formula	symmetry	case	method	remark	result	lab value
NbVSn2O8	No. 71	-	HSEsol	-	maximum local spin moment 1.844 μ_B	-
Ta3Nb3C5N	No. 6	-	MACE-MPA-0 (machine-learned potential)	doubtful: the cells may differ in a second way, such as a distortion that only some of them made, so their differences needn't come from the stated change	E_mix (ref. TaNbN2 and TaNbC2, both Pm) -6.939 meV atom⁻¹	-
ordered In0.4Al0.6As	No. 8	neutral In_Al (site 2 of 3), 30-atom cell, from the pure elements	PET-OMat-S+D3(BJ) (machine-learned potential)	-	energy of formation 0.4 eV	-
Li2ZrTeO6	No. 146	neutral V_Zr, 40-atom cell	GGA-PBE	-	computed maximum gap around the Fermi energy 2.104 eV; computed gap between the highest occupied and lowest unoccupied levels 0.000 eV	undoped Li2ZrTeO6 (R3): band gap = 4.06 eV
GeSb2S2Te2	No. 160	freestanding sheet, 1 layer	r²SCAN	doubtful	ionization energy 5.2 eV	-
InGaNAs	P3m1	-	PET-OMAD-S (machine-learned potential)	-	V/N 19 Å³ per atom	-
ordered Mg0.5Cd0.5	No. 51	(110)-oriented surface, 5.5 Å film	GGA-PBE	-	surface energy per unit area 0.5 J/m^2	-
ScGa3O6	R3	-	GGA-PBEsol	-	polycrystalline transverse sound velocity 3.758 km s⁻¹; elastic-constant Debye temperature TD 570.5 K	-
PbSi2	No. 187	-	GGA-PBE	-	computed band-gap energy 0.0 eV	-
Li2CaGeO4	No. 121	-	GGA-PBEsol	-	cell parameter a 5.126 angstrom; c lattice constant 6.562 angstrom; ρ 3.671 g cm⁻³; mean nearest-neighbour (NN) spacing 1.892 angstrom; minimum interatomic distance 1.772 angstrom	a = 5.141, c = 6.595 Å
TiO2(B)	-	(110)-oriented surface, 7.1 Å film	RPBE	doubtful: it includes the strain energy of another functional's geometry	surface energy per unit area 0.4 J/m^2	TiO2 (rutile, P42/mnm): mean surface energy = 2.2 J/m² (surface enthalpy)
PbZnO2	P4mm	sheet, 1 layer	GGA-PBE	-	CBM effective mass 0.44 m_0	-
ZrSnS2Se2	No. 6	freestanding sheet, 1 layer	MACE-MPA-0+D3(BJ) (machine-learned potential)	-	cleavage energy Ecl 0.4 J/m^2	-
Ga2NAs	No. 115	neutral V_N, 32-atom cell, from the pure elements	GGA-PBE	doubtful	energy of formation 1.0 eV	-
Sn2Pb3Se4Te	No. 107	neutral V_Pb (next to 5 Se and 1 Te), 30-atom cell	GGA-PBE	-	computed gap between the highest occupied and lowest unoccupied levels 0.000 eV	-
AlIn3N4	P-43m	neutral N vacancy, 32-atom cell, from the pure elements	GGA-PBEsol	-	energy of formation 1.9 eV	-
NaLi2H3	No. 164	-	MS2	-	computed minimum vertical band gap 4.363 eV	-
LaPd2As2	No. 69	-	SevenNet-0 (machine-learned potential)	-	V/N 20 Å³ per atom	-
ordered LiMg0.5Hg0.5	No. 123	-	GGA-PBE	-	ρ 5.223 g cm⁻³; mean nearest-neighbour (NN) spacing 2.985 angstrom; average bond length from Hg to its 8 closest atoms 2.985 angstrom; average bond length from Mg to its 8 closest atoms 2.985 angstrom	-
3R-MoS2	No. 160	freestanding sheet, 3 layers	PBE+D2	doubtful	ionization energy 5.2 eV	MoS2 (2H monolayer, P63/mmc): ionisation energy = 6.02 eV (monolayer, UPS)
Ni3Al5	C2/m	-	GGA-PBE	-	DOS near EF (about ±0.4 eV) 0.411 states/eV per atom	-
NdNi2Si2	I4/mmm	(100) surface, 4.0 Å film	GGA-PBEsol	-	electron work function 4.0 eV	-
PtNiZn2	-	(110) film, about 9 Å thick ({101} on the underlying tetragonal axes)	RPBE	-	electron work function 4.2 eV	-
PtCuO2	No. 53	(110)-oriented surface, 6.6 Å film	r²SCAN	-	electron work function 5.1 eV	-